DFT results

anti-ThCr2Si2-type BiGd2O2 (+1% uniaxial strain along [001]) was studied in BEEF-vdW, where its magnetic moment equals 2.79 Bohr magnetons per atom.
anatase (titanium dioxide) was studied in DFT (PBEsol) (remark: doubtful: two programs disagree under PBEsol), where its c-axis phonon thermal conductivity κ_ph at room temperature equals 5.459 W/m·K. Experiment gives TiO2 (I41/amd) a thermal conductivity of 4.3 W/(m K) (film, 345 nm, along c, 295 K, time-domain thermoreflectance).
Within LAK, LaMg (Cmcm) (on the lattice of LaIn) is found to have a density of electronic states g(E) within roughly 0.2 eV on either side of the Fermi level of 1.821 states/eV per atom and an average Fermi velocity of 2.294 10⁵ m/s.
V3Cu2 (I4/mmm) (at 3 GPa) was studied in HISS, where its computed band gap E_g equals 0.00 eV.
LuNbO4 (lutetium niobate) (F-43m) was studied in PBEsol+D3(BJ)-ATM, where its G_H equals 10.14 GPa, its E_Hill equals 29.05 GPa, its elastic stiffness coefficient c11 equals 81.14 GPa, its elastic stiffness coefficient c12 equals 66.92 GPa and its elastic stiffness coefficient c44 equals 12.87 GPa.
Sr2NH (strontium nitride hydride) (P-3m1) was studied in PET-MAD-S 1.6 (machine-learned potential), where its average volume per atom equals 19.9 A^3/atom.
Within DFT (PBEsol), AsCsTe2 (R3m) (remark: doubtful: two programs disagree under PBEsol) is found to have a hole effective mass (harmonic mean over directions) of 0.891 mₑ.
BeMg3S4 (Cm) was studied in r2SCANh, where its computed band gap E_g equals 4.60 eV.
Within DFT (r2SCAN), Ta2NbAsB2 (Amm2) (on the lattice of Ta2NbAsP2) is found to have a density of electronic states g(E) within roughly 0.2 eV on either side of the Fermi level of 0.659 states/eV per atom.
C40 VSi2 (P6222) (+0.75% shear strain between [11-20] and [1-100]) was studied in DFT-LDA, where its computed band gap E_g equals 0.00 eV. In the lab, unstrained VSi2 (P6222) shows a band gap of 0 eV (a metal, no gap).
Within hybrid DFT (HSE06), PbSi3C3Sn (Pm) is found to have a computed band gap E_g of 0.00 eV.
Al3AsIn4P6 (Cm) (on the lattice of In4Al3P6Sb) was studied in DFT (r2SCAN), where its ⟨d_NN⟩ equals 2.452 Å and its average As-site bond length (4 nearest neighbors) equals 2.568 Å.
NaPoTeY (R-3m) was studied in DFT (PBEsol), where its average volume per atom equals 31.8 A^3/atom.
Within rev-vdW-DF2, Li7TaO6 (R3) is found to have a computed E_g^dir of 4.789 eV.
Within PET-OMat-S (machine-learned potential), Ni2In-type CoGeMn (+1.6% biaxial strain in the (10-10) plane) is found to have an E_strained − E_unstrained of 4.360 meV atom⁻¹ and a half-trace of the in-plane stress tensor (compression negative) of 3.418 GPa.
Au4InPd7 (P-43m) was studied in DFT (r2SCAN), where its average volume per atom equals 19.4 A^3/atom.
Ir5Re (Cmmm) was studied in PET-OMAD-S (machine-learned potential), where its G_H equals 228.0 GPa, its E_Hill equals 565.0 GPa, its isotropic Poisson ratio (VRH) equals 0.239, its longitudinal wave velocity of the polycrystalline aggregate equals 5.435 km/s, its polycrystalline shear wave velocity equals 3.183 km/s and its Debye temperature from elastic wave velocities equals 434.8 K.
Within DFT (PBEsol), KLiS (P6_3/mmc) is found to have a computed E_g^dir of 2.791 eV.
Within DFT (PBEsol), Cu2Si (P-62m) is found to have an elastic stiffness coefficient c33 of 216.6 GPa, an elastic stiffness coefficient c44 of 15.45 GPa, an isotropic Poisson ratio (VRH) of 0.393, a longitudinal wave velocity of the polycrystalline aggregate of 5.302 km/s, a polycrystalline shear wave velocity of 2.224 km/s and a Debye temperature from elastic wave velocities of 327.6 K.
CsTe (Pbam) was studied in LAK (remark: doubtful: it includes the strain energy of another functional's geometry), where its heat of formation equals -1.05 eV/atom.
Within AM05, CrW5 (P4/mmm) (on the lattice of V5Cr) is found to have a density of electronic states g(E) within roughly 0.2 eV on either side of the Fermi level of 0.501 states/eV per atom.
Within DFT (r2SCAN), ordered Cs1.5Rb0.5N3I (P4) (remark: without LO-TO splitting) is found to have an ω_max(Γ) of 2097 cm^-1.
ordered Cd0.25Hg0.25Zn0.5S (P3m1) was studied in PET-OMAD-S+D3(BJ) (machine-learned potential), where its G_H equals 21.17 GPa, its E_Hill equals 57.71 GPa, its elastic stiffness coefficient c11 equals 93.56 GPa, its elastic stiffness coefficient c12 equals 54.39 GPa, its elastic stiffness coefficient c13 equals 52.58 GPa and its elastic stiffness coefficient c33 equals 132.9 GPa.
Within DFT (r2SCAN), AgGaTe2 (R-3m) is found to have a resistivity–mean free path product in the basal plane of 13.17 10⁻¹⁶ Ω m² and an out-of-plane (c-axis) ρλ product of 14.37 10⁻¹⁶ Ω m².